{"compound": "ordered Ge0.8125Sn0.1875", "space_group": "R3m", "method": "PET-MAD-S 1.6 (machine-learned potential)", "cell volume per atom [A^3/atom]": 25.3}
{"compound": "TiNb2CrN4", "space_group": "R3m", "method": "PET-OMat-S (machine-learned potential)", "cell volume per atom [A^3/atom]": 10.1}
{"compound": "C16F8I2", "space_group": "P2_1/c", "system": "under 8 GPa pressure", "method": "r²SCAN+D3(BJ)-ATM", "cell volume per atom [A^3/atom]": 11.7, "measured": "C16F8I2 (P21/c) at ambient pressure: volume = 15.33 Å³/atom (123 K, diffraction)"}
{"compound": "TiPtGe", "space_group": "P4/nmm", "method": "PET-OMat-S (machine-learned potential)", "cell volume per atom [A^3/atom]": 19.1}
{"compound": "AgRuNi2C", "space_group": "P4/mmm", "method": "r²SCAN", "cell volume per atom [A^3/atom]": 11.8}
{"compound": "ZnWS4", "space_group": "P2/c", "method": "PET-OMAD-S (machine-learned potential)", "cell volume per atom [A^3/atom]": 20.8}
{"compound": "GeTiO3", "space_group": "Amm2", "method": "r²SCAN", "cell volume per atom [A^3/atom]": 12.2}
{"compound": "carbon ditelluride (CTe2)", "space_group": "P4_2/mnm", "method": "r²SCAN+D4", "cell volume per atom [A^3/atom]": 36.9}
{"compound": "K2LiAg3V2O8", "space_group": "P-4", "system": "under biaxial strain of +1% in the (001) plane", "method": "r²SCAN", "cell volume per atom [A^3/atom]": 14.6}
{"compound": "Ta2NbWSe8", "space_group": "Pmm2", "method": "rev-vdW-DF2", "cell volume per atom [A^3/atom]": 21.8}
{"compound": "BaAuSeF", "space_group": "P4/nmm", "method": "SevenNet-0 (machine-learned potential)", "cell volume per atom [A^3/atom]": 22.8}
{"compound": "Li2HgSiSe4", "space_group": "Aem2", "method": "HSE06", "cell volume per atom [A^3/atom]": 24.4}